Simulation summary

When Al₃B₄P₅As₂ (Imm2) ((010)-plane biaxial strain: -1.5%) is calculated with GGA-PBEsol, the computed E_gap is 0.00 eV. We ran LDA on Ti₂ZrPb₃O₉ (Pm) and found that its computed E_gap is 2.00 eV. When BiBr₂I (C2/m) is calculated with r²SCAN, the computed E_gap is 2.91 eV. When CuNbSe3 (R-3) is calculated with PBEsol+DMFT, the computed E_gap is 0.00 eV. We ran r²SCAN-L on Pd₅Co (Cmmm) (2.5 GPa) and found that its computed E_gap is 0.00 eV. We ran HSE06 on PdMnTe (R3m) and found that its computed E_gap is 0.00 eV. We ran DD-PBE0 on Al₂GaP₃ (Cc) (+2% uniaxial strain parallel to [100]) and found that its computed E_gap is 2.11 eV. We ran HSE06 on calcium zirconium trioxide (R3̄c) (at the lattice parameters of SrZrO₃) and found that its computed E_gap is 5.29 eV. We ran HSE06 on In3Al2N2P3 (R3m) (-2% biaxial strain in the (0001) plane) and found that its computed E_gap is 0.00 eV. When In₂Ca₆O (Fm3̄m) ((110)-plane biaxial strain: +1%) is calculated with GGA-PBEsol, the computed E_gap is 0.00 eV. When Ni₃TiGe₂ (P6₃/mmc) (uniaxial ε_[0001] = -2.4%, ε_⊥ = 0) is calculated with LDA, the computed E_gap is 0.00 eV. We ran HSE06 on Zr₂TeSe (P6̄m2) and found that its computed E_gap is 0.00 eV. When Xe (Im-3m) (at 1.5 GPa) is calculated with HSE06+D3, the computed E_gap is 7.47 eV. When Xe (Fm-3m) at ambient pressure is measured, the band gap is 9.29 eV. We ran HSE06 on PbLi₂GeS₃Se (Cc) and found that its computed E_gap is 2.89 eV. When skippenite (Bi₂Se₂Te) (R3̄m) ((112̄0)-plane biaxial strain: +3%) is calculated with HSE06+D3, the computed E_gap is 1.30 eV. In the lab, unstrained Bi2Se2Te (alloy, R-3m) shows a band gap of 0.25 eV (ARPES at 10-80 K). When PtLaBa (P4/nmm) is calculated with BLYP, the computed E_gap is 0.00 eV. When AlB2-type molybdenum diboride (+0.5% uniaxial strain parallel to [11̄00]) is calculated with LDA, the computed E_gap is 0.00 eV. Experiment gives unstrained MoB2 (hexagonal, P6/mmm) a band gap of 0 eV (metallic, no gap). When CoTiSi (P6̄2m) ((101̄0)-plane biaxial strain: -4.5%) is calculated with r²SCAN, the computed E_gap is 0.00 eV. We ran HSE06 on BaGe (P-1) and found that its computed E_gap is 0.00 eV. We ran BLYP on ZrTaCSn (P3m1) (P3m1 chemical order, 33% hetero-pairs) and found that its computed E_gap is 0.00 eV. We ran HSE06 on Ag₂Rh₄HfSi (P4/mmm) and found that its computed E_gap is 0.00 eV. We ran PBEsol+D3(BJ) on Al₂Au₃Sr (P6/mmm) and found that its computed E_gap is 0.00 eV. We ran r²SCAN+rVV10 on Fe₅NiRh₄ (P3m1) and found that its computed E_gap is 0.00 eV. When molybdenum diarsenide (C2/m) ((001)-plane biaxial strain: +1.2%) is calculated with HSE06, the computed E_gap is 0.00 eV. In experiments on unstrained MoAs2 (C2/m), the band gap is 0 eV (a metal, no gap). We ran mTASK on IrV (P4/mmm) (at the lattice parameters of VCu) and found that its computed E_gap is 0.00 eV. When Sc4SbS2 (Cmcm) (-3% biaxial strain in the (001) plane) is calculated with HISS, the computed E_gap is 0.00 eV. We ran HSE06+D3 on C16H8N2 (P-1) and found that its computed E_gap is 2.18 eV. When C4H9P7 (P21/m) is calculated with HSE06+D3(BJ), the computed E_gap is 2.12 eV. When C₈H₆Cl₄ (P1̄) (at the lattice parameters of C₈H₆Br₄) is calculated with HSE06+D3(BJ), the computed E_gap is 4.39 eV. We ran HISS on W₃CrTa₄N₄ (I4mm) ((001)-plane biaxial strain: -1.5%) and found that its computed E_gap is 0.00 eV. We ran MS1 on χ-Co₃W and found that its computed E_gap is 0.00 eV. We ran HSE06 on Mg₂AsN₃ (Cmce) and found that its computed E_gap is 3.23 eV.